DFT (r2SCAN) predicts that ScNi₅ intermetallic [#191] has a net magnetic moment of 0.32 μB/atom.

DFT (r2SCAN) predicts that ZnWSiN4 [Pm] has a net magnetic moment of 0.01 μB/atom.

r2SCAN+rVV10 gives LiBr [F-43m] a net magnetic moment of 0.00 μB/atom.

hybrid DFT (HSE06) predicts that Al1 Bi1 Na1 O6 Os1 [#146] has a net magnetic moment of 0.00 μB/atom.

SCAN predicts that rock-salt BaS has a net magnetic moment of 0.00 μB/atom.

DFT (r2SCAN) predicts that barium molybdenum arsenide (Ba₃Mo₂As₄) [#8] has a net magnetic moment of 0.00 μB/atom.

r2SCAN+U gives gold ruthenium oxide (Au₂RuO₆) [#2] a net magnetic moment of 0.00 μB/atom.

r2SCAN+rVV10 predicts that K16LiMgV8Mn6H48 [Fm-3m] has a net magnetic moment of 0.51 μB/atom.

DFT (r2SCAN) predicts that cobalt boride (Co₂B) [#180] has a net magnetic moment of 0.90 μB/atom. Experiment gives Co2B (Al2Cu type, I4/mcm) a saturation moment per atom of 0.507 μB (bulk magnetic measurements).

r2SCAN+rVV10 gives molybdenum phosphide (MoP₂) [#194] a net magnetic moment of 0.00 μB/atom.

r2SCAN+rVV10 gives indium selenide (InSe) [#176] a net magnetic moment of 0.00 μB/atom.

DFT (r2SCAN) predicts that MnPdGe [Pnma] (remark: the magnetic order is undecided) has a net magnetic moment of 0.00 μB/atom. Experimentally, MnPdGe (P-62m) has a net moment of 1.17 μB/atom (at 6 K).

hybrid DFT (HSE06) predicts that iron scandium tantalum sulfide (FeSc₂TaS₆) [#162] has a net magnetic moment of 0.30 μB/atom.

DFT (r2SCAN) gives Ti₂Zn₃Sn intermetallic [#47] a net magnetic moment of 0.00 μB/atom.

DFT (PBEsol) gives lanthanum iron tin germanide (La₂Fe₄SnGe₃) [#38] a net magnetic moment of 0.00 μB/atom.

DFT (r2SCAN) predicts that calcium rhodium silicide (Ca₂RhSi) [#14] (remark: the magnetic order is undecided) has a net magnetic moment of 0.05 μB/atom.

r2SCAN+rVV10 gives AgSn₂Bi₃ intermetallic [#156] a net magnetic moment of 0.00 μB/atom.

DFT (r2SCAN) predicts that lutetium niobium oxide (LuNbO₃) [#71] has a net magnetic moment of 0.00 μB/atom.

DFT (r2SCAN) predicts that ZrO2 [C2/m] has a net magnetic moment of 0.00 μB/atom.

DFT (r2SCAN) gives cobalt palladium boride (Co₇Pd₂B) [#63] a net magnetic moment of 1.32 μB/atom.

DFT (r2SCAN) predicts that copper gallium silicide (CuGa₂Si₂) [#194] has a net magnetic moment of 0.00 μB/atom.

DFT (r2SCAN) predicts that molybdenum boride (MoB) [#187] has a net magnetic moment of 0.00 μB/atom.

r2SCAN+U+rVV10 gives WSeF2 [Pccn] a net magnetic moment of 0.00 μB/atom.

r2SCAN+rVV10 gives SnMo2O7 [Cmmm] (remark: the magnetic order is undecided) a net magnetic moment of 0.02 μB/atom.